MgCd2HgTe4 (space group No. 8) was studied in SevenNet-l3i5+D3(BJ) (machine-learned potential), where its volume equals 34.5 Å³/atom.

Ge2SiC (space group No. 8) (uniaxial [001] strain of +3%) was studied in DFT-PBEsol, where its volume equals 16.2 Å³/atom.

HfZrGe2O8 (space group No. 47) (ε_biax = -1% in the (001) plane) was studied in DFT-PBE, where its volume equals 11.3 Å³/atom.

Ge3Si5 (space group No. 156) was studied in PET-MAD-S 1.6 (machine-learned potential), where its volume equals 21.1 Å³/atom.

Within DFT-PBE, ScGaN2 (space group No. 166) (ε_biax = +1% in the (0001) plane) is found to have a volume of 10.8 Å³/atom.

Within PET-OMat-S (machine-learned potential), LiGdSe2 (space group No. 166) is found to have a volume of 23.9 Å³/atom.

In4SbAs3 (space group No. 215) was studied in GFN1-xTB (tight binding), where its volume equals 29.7 Å³/atom.

Al2GaAs3 (space group No. 119) was studied in PBE+D3(BJ), where its volume equals 22.9 Å³/atom.

Within DFT (r2SCAN), GeSiO4 (space group No. 44) (at 5 GPa) is found to have a volume of 16.4 Å³/atom.

PtFe (space group No. 221) was studied in DFT-PBEsol (remark: not the ground state), where its volume equals 13.7 Å³/atom. As measured, PtFe (P4/mmm) has a volume of 13.70 Å³/atom (diffraction).

InScN2 (space group No. 156) (P3m1 configuration, 25% heteroatomic pairs) was studied in DFT (r2SCAN), where its volume equals 14.9 Å³/atom.

H2TaNbO6 (space group R3) was studied in MACE-MPA-0 (machine-learned potential), where its volume equals 9.3 Å³/atom.

Within PET-MAD-S 1.6 (machine-learned potential), BAlSbAs (space group Pm) (Pm order with 50% unlike pairs) is found to have a volume of 20.8 Å³/atom.

palladium diselenide (space group No. 61) was studied in rev-vdW-DF2, where its volume equals 20.1 Å³/atom. In the lab, it shows a volume of 21.20 Å³/atom (diffraction).

Within MACE-MPA-0 (machine-learned potential), Cu2ScAl3O8 (space group R-3m) is found to have a volume of 10.3 Å³/atom.

Within SCAN, Li3Na (space group No. 225) is found to have a volume of 25.1 Å³/atom.

Within DFT (r2SCAN), Zn2SeTe (space group No. 160) (ε_biax = +1.5% in the (0001) plane) is found to have a volume of 25.9 Å³/atom.

Within BLYP, ScAl3C3 (space group P63/mmc) is found to have a volume of 12.2 Å³/atom. In experiments on it, the volume is 11.68 Å³/atom (diffraction).

beta-Sn (space group I41/amd) was studied in DFT-PBE, where its volume equals 29.2 Å³/atom. Experiment gives it a volume of 27.06 Å³/atom (298 K, diffraction).

Within MACE-MPA-0 (machine-learned potential), ZrSi2O6 (space group No. 21) is found to have a volume of 17.5 Å³/atom.

Within EAM (force field), TiMoCo4 (space group No. 216) (uniaxial [111] strain of +0.5%) is found to have a volume of 13.1 Å³/atom.

GeSi7C8 (space group No. 160) (ε_biax = +0.8% in the (0001) plane) was studied in PET-OMat-S (machine-learned potential), where its volume equals 10.8 Å³/atom.

α-tungstia (space group No. 129) was studied in DFT-PBEsol, where its volume equals 13.9 Å³/atom. Experiment gives it a volume of 13.83 Å³/atom (diffraction).

CoPtSi2 (space group No. 4) was studied in DFT-PBE, where its volume equals 12.8 Å³/atom.

Nb3MoO8 (space group No. 65) (ε_biax = -3% in the (100) plane) was studied in DFT (r2SCAN), where its volume equals 11.2 Å³/atom.

Ga3As2P (space group No. 119) was studied in PET-OMAD-S+D3(BJ) (machine-learned potential), where its volume equals 21.1 Å³/atom.

Within DFT (LDA), 1T-titanium(IV) selenide (space group No. 164) (ε_biax = -1.5% in the (0001) plane) is found to have a volume of 19.7 Å³/atom. When unstrained TiSe2 (P-3m1) is measured, the volume is 21.60 Å³/atom (diffraction).

LiCa2Tl (space group No. 225) was studied in PBE+D3(BJ), where its volume equals 27.3 Å³/atom.

CaZrPd4Sb2 (space group No. 166) (at 2 GPa) was studied in SevenNet-l3i5 (machine-learned potential), where its volume equals 19.4 Å³/atom.

IrCo2Pt (space group No. 12) (ε_biax = +1% in the (001) plane) was studied in DFT-PBEsol, where its volume equals 13.0 Å³/atom.

gold (at 12 GPa) was studied in PET-OMAD-S (machine-learned potential), where its volume equals 15.9 Å³/atom. As measured, Au (Fm-3m) at ambient pressure has a volume of 16.88 Å³/atom (293 K, diffraction).

Within EAM (force field), Fe2CoNi (space group No. 99) (uniaxial [100] strain of +1.5%) is found to have a volume of 11.4 Å³/atom.